r2SCAN+rVV10 gives C$_{11}$H$_{19}$NO (space group P2$_{1}$) a CBM effective mass of 3.60 m₀.
r2SCAN+rVV10 gives C7H6AgClO3 (space group C2/c, no. 15) a principal EFG component V$_{zz}$ at the Ag site of -19.0 ×10²¹ V/m², an EFG asymmetry parameter η at the Ag site of 0.18, a principal EFG component V$_{zz}$ at the Cl site of 34.9 ×10²¹ V/m², an EFG asymmetry parameter η at the Cl site of 0.17, a magnitude of e²qQ/h at the Cl site of 69.0 MHz and a Cl NQR frequency ν$_{NQR}$ (highest line) of 34.7 MHz.
r2SCAN predicts that Ag$_{5}$LaS$_{4}$ (space group C2/m) has a C$_{44}$ of 6.2 GPa, a C$_{55}$ of 22.2 GPa, a C$_{66}$ of 10.2 GPa, a C$_{15}$ of -13.0 GPa, a C$_{25}$ of -5.1 GPa and a C$_{35}$ of -6.0 GPa.
r2SCAN predicts that Cu$_{2}$CoLa$_{8}$ (space group C2/m) has a partial DOS of La 5d states at E$_{F}$ per eV and La atom of 1.00, a partial DOS of La 4f states at E$_{F}$ per eV and La atom of 0.10, a partial DOS of Co 3d states at E$_{F}$ per eV and Co atom of 0.33 and a partial DOS of Cu 3d states at E$_{F}$ per eV and Cu atom of 0.085.
r2SCAN predicts that In$_{2}$PtY$_{6}$ (space group P-62m) has a N(E$_{F}$) of 0.66 per eV per atom.
r2SCAN+rVV10 predicts that SnURb$_{2}$S$_{4}$ (space group P2/m) has an atomic volume of 28 Å³ per atom.
r2SCAN+U predicts that SrFe(SeO4)2 (space group P-1) has a Fe 3d orbital occupancy per atom of 6.1, a centre of gravity of the occupied Fe 3d states with respect to the top of the valence band of -3.30 eV, a Se 4p orbital occupancy per atom of 1.4, a centre of gravity of the occupied Se 4p states with respect to the top of the valence band of -7.36 eV, an O 2p orbital occupancy per atom of 4.9 and a centre of gravity of the occupied O 2p states with respect to the top of the valence band of -4.27 eV.
r2SCAN+rVV10 gives MgGeF$_{4}$ (space group C2) a C$_{44}$ of 27.3 GPa, a C$_{55}$ of 16.7 GPa, a C$_{66}$ of 6.9 GPa, a C$_{15}$ of 2.4 GPa, a C$_{25}$ of -7.3 GPa and a C$_{35}$ of -0.5 GPa.
r2SCAN gives Ti2NbPd8 (space group C2/m) a real part of the dielectric function at 633 nm of 9.7 and an imaginary part of the dielectric constant at a wavelength of 633 nm of 30.
r2SCAN+rVV10 gives Ag$_{5}$Br$_{4}$F (space group R3m) an Ag 4d orbital occupancy per atom of 9.9, a centre of gravity of the occupied Ag 4d states with respect to the top of the valence band of -2.63 eV, a Br 4p orbital occupancy per atom of 5.5, a centre of gravity of the occupied Br 4p states with respect to the top of the valence band of -3.21 eV, a F 2p orbital occupancy per atom of 5.7 and a centre of gravity of the occupied F 2p states with respect to the top of the valence band of -4.16 eV.
r2SCAN predicts that TaTi$_{4}$Hf (space group C2/m) has a largest sphere-integrated spin magnetisation of 0.95 μB.
r2SCAN+rVV10 gives Lu3SCl7 (space group P3m1) an E above hull of 36 meV/atom, a cohesive energy E$_{c}$ of 4.91 eV per atom and a theoretical density of 4.48 g/cm3.
r2SCAN predicts that Al$_{4}$IrRhSc$_{2}$ (space group Amm2) has a bare conduction-electron plasma energy E$_{p}$ of 4.37 eV, a smallest eigenvalue of the unscreened plasma frequency tensor of 4.15 eV, a lowest plasmon energy of 17.06 eV, a plasmonic figure of merit −ε′/ε″ at 633 nm of 0.21, a solar absorptance of an opaque sample of 41 % and a luminous transmittance of a 10 nm thick film of 30 %.
r2SCAN gives FeHf$_{2}$Si (space group Cmcm) a d ln M/d ln V of 3.96 and a K of 143 GPa.
r2SCAN+U predicts that Ra$_{3}$Fe$_{2}$CmO$_{9}$ (space group P-3m1) has an effective mass of electrons in the (001) plane of 0.51 m₀.
r2SCAN gives Bi$_{3}$In$_{12}$Ag (space group P4/mmm) a CIELAB lightness of 92, an a* (CIELAB colour) of 0.00, a CIELAB yellow-blue coordinate b* of 1 and a chroma (C*$_{ab}$) of 1.
r2SCAN+rVV10 shifted to the HSE06 gap predicts that C$_{21}$H$_{16}$FN (space group P-1) has a long-wavelength refractive index of 1.86, an ion-clamped dielectric constant of 3.45, a RI at 589 nm of 1.94, a long-wavelength birefringence of 0.385, a birefringence (λ = 589 nm) of 0.462 and a ν$_{d}$ of 14.
r2SCAN predicts that B2 CsF has a shear modulus G of 11.5 GPa, an E of 30.7 GPa, a Poisson's ratio σ of 0.34, a theoretical density of 5.25 g/cm3, a K of 31.4 GPa and a universal anisotropy of 11. Measurements on CsF (Fm-3m) find a Poisson's ratio of 0.318 (Voigt-Reuss-Hill average of Haussühl's measured elastic constants), a density of 4.64 g/cm³ (single crystal) and a bulk modulus of 25 GPa. Measurements on CsF (NaCl structure, Fm-3m) find a shear modulus of 9.61 GPa (polycrystal, 298 K, Voigt-Reuss-Hill average of single-crystal constants, from single-crystal elastic constants) and a Young's modulus of 25.41 GPa (polycrystal, 298 K, Voigt-Reuss-Hill average of single-crystal constants, from single-crystal elastic constants).
r2SCAN gives ordered CsHg$_{0.5}$Zn$_{0.5}$F$_{3}$ (space group Fm-3m) a calculated band gap of 2.3 eV.
r2SCAN gives AgPd$_{2}$Ba$_{5}$ (space group I4/mcm) a spectral width of the hyperbolic regime of 0.00 eV and a ⟨ε$_{2}$^inter⟩ (800–2500 nm) of 30.
r2SCAN predicts that Ru$_{7}$Lu$_{4}$Ge$_{6}$ (space group Im-3m) has a bare plasma frequency ω$_{pl}$ of 2.23 eV, a v$_{F}$,rms of 2.22 ×10⁵ m/s and a product of electrical resistivity ρ and carrier mean free path λ of 25.2 ×10⁻¹⁶ Ω m².
r2SCAN predicts that Sn$_{4}$Cu$_{3}$IrCa$_{2}$ (space group P-4m2) has a N(E$_{F}$) of 0.45 per eV per atom.
r2SCAN predicts that AuMg$_{7}$ (space group Fm-3m) has a CIELAB lightness of 95, an a* (CIELAB colour) of 1, a CIELAB yellow-blue coordinate b* of 0.00 and a chroma (C*$_{ab}$) of 1.
r2SCAN gives Zr2ZnGa2 (space group C2/m) a real part of the dielectric function at 633 nm of 3.5 and an imaginary part of the dielectric constant at a wavelength of 633 nm of 19.